Computed values

Q: What does PBE give for fcc nickel?
A: The C12 is 156.2 GPa, the C44 is 127.4 GPa and the maximum spin magnetic moment on a single atom is 0.650 μB.
In the lab, it shows a C12 of 153 GPa (fcc), a C44 of 125 GPa (cubic, single crystal, 298 K) and an ordered moment of 0.62 μB (for Ni, neutron scattering).

Task: estimate the r²SCAN result for Co [Fm-3m].
Answer: C12 173.5 GPa, C44 164.4 GPa, maximum spin magnetic moment on a single atom 1.940 μB, VRH Poisson's ratio 0.284, longitudinal sound speed in the polycrystalline material 6.232 km s⁻¹ and polycrystalline transverse sound velocity 3.421 km s⁻¹
In the lab, it shows a C12 of 160 GPa (298 K), a C44 of 92 GPa (298 K) and a Poisson's ratio of 0.337 (β (fcc), 298 K). In the lab, Co (P63/mmc) shows a longitudinal speed of sound of 5.73 km/s (polycrystal). In the lab, Co (cubic close-packed (fcc), nanocrystalline, Fm-3m) shows an ordered moment of 1.8 μB (film, 21.6 nm, for Co, 300 K, SQUID magnetometry). In the lab, Co (hcp, P63/mmc) shows a transverse speed of sound of 3037 m/s (polycrystal).

Q: What does PBEsol give for Fe [Im-3m]?
A: The C12 is 169.6 GPa, the C44 is 122.4 GPa, the maximum spin magnetic moment on a single atom is 2.102 μB, the VRH Poisson's ratio is 0.302, the longitudinal sound speed in the polycrystalline material is 6.388 km s⁻¹ and the polycrystalline transverse sound velocity is 3.399 km s⁻¹.
When it is measured, the C12 is 141 GPa (α, bcc, single crystal, 298 K), the C44 is 117 GPa (single crystal, 298 K), the ordered moment is 2.2 μB (for Fe, polarized neutron diffraction), the Poisson's ratio is 0.28 (α, bcc), the longitudinal speed of sound is 5912 m/s (bcc, polycrystal) and the transverse speed of sound is 3240 m/s, or 3.24 km/s (298 K, Armco iron).